Calculated properties

Compound, Space group, Case, Theory, Remark, Result, measured
Sc2Al3GaN6, P4mm, -, SevenNet-0 (machine-learned potential), -, volume 9.8 Å³/atom, -
Ta4NiAl11, C222, -1% biaxial strain in the (001) plane, LDA, -, volume 14.8 Å³/atom, -
PdAgSn8, C222, -, PBEsol, -, density of states within about 0.2 eV of the Fermi level 0.394 states/eV per atom, -
PVO4, Cmmm, -2.4% equibiaxial strain in (001), r2SCAN, -, largest spin moment on one atom 1.319 μB, "PVO4 (Cmcm): ordered moment 0.8 μB (for V, at 2 K, by neutron diffraction, on a powder)"
SnZnSi2O6, C2/c, -, HSE06@PBE, -, computed smallest direct gap 4.309 eV, -
CoCuIn2, P-6m2, pressure: 9 GPa, revPBE, -, computed band gap 0.00 eV, -
BaSrAsCl, P4/mmm, -, PBEsol, -, elastic constant C44 13.37 GPa; Poisson's ratio (Hill average) 0.255; longitudinal speed of sound in a polycrystal 3.867 km/s; transverse speed of sound in a polycrystal 2.217 km/s; elastic Debye temperature 232.0 K, -
Ba2ZrGeO6, Amm2, -, MACE-MPA-0 (machine-learned potential), without LO-TO splitting, top optical phonon 692 cm-1, -